Simulation summary

CsSe4Ta25Te6 (P-4) was studied in r2SCAN+rVV10, where its volume equals 23.8 Å³ per atom.

Within r2SCAN, Ba2IO6Rb (R-3) is found to have a volume of 17.3 Å³ per atom.

Within r2SCAN+U, TlNi2GeO3(AsO4) (R-3) is found to have a volume of 13.0 Å³ per atom.

Within r2SCANh, Ca24O32Sn3Xe (P4/mmm) is found to have a volume of 14.5 Å³ per atom.

Within r2SCAN, Nb3Sc2Si4 (Cmcm) is found to have a volume of 16.5 Å³ per atom.

zinc-blende cobalt mononitride was studied in r2SCAN, where its volume equals 9.6 Å³ per atom.

La2NS (R-3m) was studied in PBEsol, where its volume equals 21.1 Å³ per atom.

Within HSEsol, Al4BeGeN6 (P2_1) is found to have a volume of 9.8 Å³ per atom.

ZrTi2C3 (P-3m1) was studied in r2SCAN+rVV10, where its volume equals 11.1 Å³ per atom.

Al2BeC2 (Ibca) was studied in HSEsol, where its volume equals 9.9 Å³ per atom.

Within r2SCAN+rVV10, InGaAs2 (P-42c) is found to have a volume of 25.2 Å³ per atom.

Within HSE06, Mg2Mn3O8 (P4_332) is found to have a volume of 10.6 Å³ per atom.

Within HSE06, Ga2SiO5 (Pnnm) is found to have a volume of 11.4 Å³ per atom.

La4O10 (C2/m) was studied in r2SCAN, where its volume equals 16.7 Å³ per atom.

Within r2SCAN, sodium tungstate (Fddd) is found to have a volume of 15.1 Å³ per atom. As measured, Na2WO4 (Fd-3m) has a volume of 13.59 Å³/atom (298 K, diffraction).

GeNb2Te4 (C2/m) was studied in r2SCAN+rVV10, where its volume equals 25.7 Å³ per atom.

beta-LiPb was studied in r2SCAN, where its volume equals 22.2 Å³ per atom. Measurements on LiPb (Pm-3m) find a volume of 21.84 Å³/atom (diffraction).

Hf2MgN4Ti (P-3m1) was studied in r2SCAN, where its volume equals 10.7 Å³ per atom.

ordered HfCoSb0.5As0.5 (I-42d) was studied in r2SCAN, where its volume equals 17.2 Å³ per atom.

Within r2SCAN, O9Si2Sr3Zr (P-3m1) is found to have a volume of 11.1 Å³ per atom.

Ba2ScReO6 (Fm-3m) was studied in r2SCAN, where its volume equals 13.6 Å³ per atom.

Within r2SCAN, Ta16Ni3Si4 (P422) is found to have a volume of 16.2 Å³ per atom.

Within r2SCAN+U, Ca2O13Sr3V3 (P-1) is found to have a volume of 14.4 Å³ per atom.

Within r2SCAN, Cd2GeS4 (I-4) is found to have a volume of 23.9 Å³ per atom.